MoMnKO4F (C2/c) by HSE06 hybrid DFT => calculated least direct gap 4.23 eV, calculated band gap with spin-orbit coupling 4.21 eV
TiWO4 (P21/m) by r2SCAN meta-GGA => formation energy -2.69 eV/atom
SrGe2VO6 (C2/c) by HSEsol => volume 12.4 Å³/atom
TiGa2O2 (P2/m) by r2SCAN meta-GGA => density 4.90 g/cm³, energy above competing phases 71 meV/atom, cohesive energy 5.13 eV/atom, states at Fermi level 0.30 per eV per atom
KTcO5As (Pna21) by HSE06 hybrid DFT => calculated least direct gap 2.59 eV
AlOs3Tc4 (C2/m) by r2SCAN meta-GGA => formation energy -0.17 eV/atom
LiCuAsO4 (P42/m) by r²SCAN+U => magnetic moment 0.14 μB/atom
HfCO4 (P1) by r²SCAN+rVV10 => density 5.46 g/cm³, energy above competing phases 48 meV/atom, cohesive energy 6.87 eV/atom
Pt2TaB (Pnma) by r2SCAN meta-GGA => density 17.81 g/cm³, energy above competing phases 178 meV/atom, cohesive energy 6.92 eV/atom, states at Fermi level 0.12 per eV per atom
Fe2Ga2VO8 (P21/m) by r²SCAN+U => volume 11.3 Å³/atom
Sc2Ba2Te5 (Pnma) by r2SCAN meta-GGA => density 5.34 g/cm³, energy above competing phases 51 meV/atom, cohesive energy 4.32 eV/atom
SrSiF6 (P42/mcm) by r2SCAN meta-GGA => formation energy -3.78 eV/atom
K2CaZr(C2O4)4·8H2O (I-4) by r2SCAN meta-GGA => density 2.06 g/cm³, energy above competing phases 31 meV/atom, cohesive energy 4.84 eV/atom
AuLa3O6 (P21/c) by r2SCAN meta-GGA => volume 16.8 Å³/atom
Ga2CoLa5 (Pbam) by r2SCAN meta-GGA => magnetic moment 0.00 μB/atom
SrLiP (Pnma) by r2SCAN meta-GGA => electronic permittivity by r2SCAN 7.07
matlockite-type PrOCl by r²SCAN+rVV10 => formation energy -3.44 eV/atom [experimental value: formation enthalpy = -1014 kJ/mol (powder, average of published experimental values)]
Al3MnLi2NaO7 (R3m) by r²SCAN+U => calculated band gap 2.43 eV
ZrF4 (Cmcm), non-spin-polarized by r²SCAN+rVV10 => density 4.17 g/cm³, cohesive energy 5.87 eV/atom [experimental value: ZrF4 (C2/c): cohesive energy = 5.85 eV per atom (heats of formation); ZrF4 (monoclinic, C2/c): density = 4.6 g/cm³ (single crystal)]
NO2 (P21/m) by HSE06 hybrid DFT => calculated band gap 3.01 eV
LuNiO2 (C2/m), u: 5.9, double counting: following, bands: pbesol, kelvin: 600 by PBEsol+DMFT at 600 K with U = 5.9 eV => magnetic ions' share of the states at the poorer edge of the gap by DMFT, taken as 0 if there is no gap or a wide band sets it 80 %
Li2NiN (P-3m1), double counting: fixed, bands: r2scan, kelvin: 600 by r²SCAN+DMFT at 600 K with a fixed double counting => magnetic ions' share of the states at the poorer edge of the gap by DMFT, taken as 0 if there is no gap or a wide band sets it 0.00 %
Ge5OSe4 (P-3) by r2SCAN meta-GGA => formation energy -0.42 eV/atom
InBrF2 (Cmcm) by HSE06 hybrid DFT => calculated least direct gap 2.58 eV
Fe22Ni7O40 (P2) by r²SCAN+U => energy above competing phases 23 meV/atom
Au2SrS2 (I41/amd), (103) surface by r2SCAN meta-GGA => ionization potential 5.25 eV
InRhVO6 (P-1) by r2SCAN meta-GGA (remark: the magnetic order is undecided) => largest atomic moment 0.39 μB, magnetisation 0.06 T, size of the spin polarisation at Fermi level 16 %, lead of parallel spins over the best other order -3 meV per magnetic atom
WFe4Ba3Rb2O13 (P63mc) by r²SCANh => calculated band gap 3.25 eV
MnHgS2 (C2/m) by r2SCAN meta-GGA => magnetic moment 0.00 μB/atom
ordered W0.5Mo0.5S4 (Pc), (010) surface by r²SCAN+D4 => surface energy 0.84 J/m2
AgAcOSe (P4/nmm) by r2SCAN meta-GGA => formation energy -2.22 eV/atom
La2GeS (P4/mmm) by r²SCAN+rVV10 => volume 27.9 Å³/atom